When CrCuPd6 (No. 123) is calculated with HSE06 (remark: not the ground state), the volume per atom is 14.6 Å^3/atom.

When Pd8Sn2Bi (No. 12) (-1.6% [100] uniaxial strain) is calculated with PET-OMAD-S (machine-learned potential), the volume per atom is 16.4 Å^3/atom.

When Sr3Al2Ge2 (No. 71) (ε_biax = -1.5% in the (100) plane) is calculated with PBEsol, the volume per atom is 26.9 Å^3/atom.

When Fe3GaGe2 (No. 191) is calculated with PBEsol, the volume per atom is 13.9 Å^3/atom.

When LiYbTe2 (P4/mmm) is calculated with PBEsol, the volume per atom is 26.5 Å^3/atom.

We ran rigid-ion Morse (force field) on Ba2SnGeO6 (No. 123) (ε_biax = +2.4% in the (001) plane) and found that its volume per atom is 13.4 Å^3/atom.

We ran r²SCAN+D3(BJ) on SiTe2 (No. 14) and found that its volume per atom is 33.7 Å^3/atom.

We ran PBEsol on scheelite-type BaMoO4 (No. 88) and found that its volume per atom is 16.3 Å^3/atom. When BaMoO4 (I41/a) is measured, the volume is 16.67 Å³/atom (298 K, diffraction).

We ran MACE-MPA-0 (machine-learned potential) on Hf2ZrNi4Si4 (No. 71) (+2% [001] uniaxial strain) and found that its volume per atom is 14.4 Å^3/atom.

We ran r²SCAN on ZrNb2Ti3Ge2Si (No. 38) (ε_biax = +1.2% in the (010) plane) and found that its volume per atom is 17.0 Å^3/atom.

We ran r²SCAN on CaCoS2O8 (No. 12) (-0.5% [100] uniaxial strain) and found that its volume per atom is 12.2 Å^3/atom.

When Zn7STe6 (No. 119) is calculated with PBEsol, the volume per atom is 26.6 Å^3/atom.